- SnSi4 (#12): GFN1-xTB (tight binding) volume per atom 23.6 A^3/atom
- NaIn2I3 (#71), biaxially strained by -4.5% in the (010) plane: PBEsol volume per atom 34.6 A^3/atom
- ZrAgZn2 (F-43m): MACE-MPA-0 (machine-learned potential) volume per atom 17.3 A^3/atom
- SnCd4SeTe4 (#160): PBEsol volume per atom 34.6 A^3/atom
- Ba2GeTe2F2 (P-4m2): r²SCAN volume per atom 29.4 A^3/atom
- Cu2GeTe3 (copper germanium telluride) (#44), biaxially strained by +1% in the (010) plane: PET-MAD-S 1.6 (machine-learned potential) volume per atom 27.2 A^3/atom
- TiTa4Mo (C2/m): EAM (force field) volume per atom 17.5 A^3/atom
- LT-zirconium molybdate, biaxially strained by -1.6% in the (001) plane: r²SCAN volume per atom 17.8 A^3/atom [experiment: unstrained ZrMo2O8 (Pmn21): volume 17.87 Å³/atom (diffraction)]
- Hg4CdS3Se2 (I4mm): MS0 volume per atom 22.0 A^3/atom
- SrZn2 (#141): PBEsol volume per atom 24.5 A^3/atom [experiment: SrZn2 (Imma): volume 24.28 Å³/atom (diffraction)]
- Ba3Al2 (#164): AM05 volume per atom 39.9 A^3/atom
- SnSiGe2 (#42), biaxially strained by +3% in the (010) plane: PBEsol volume per atom 26.9 A^3/atom
- TiV2C2 (#166): optB86b-vdW volume per atom 10.5 A^3/atom
- YCuGa2Al4 (#123): LDA volume per atom 17.1 A^3/atom
- Nb5Pb (#65): PBEsol volume per atom 18.4 A^3/atom
- BaSrSb2O4Cl2 (#38): r2SCAN+D3(BJ)-ATM volume per atom 19.7 A^3/atom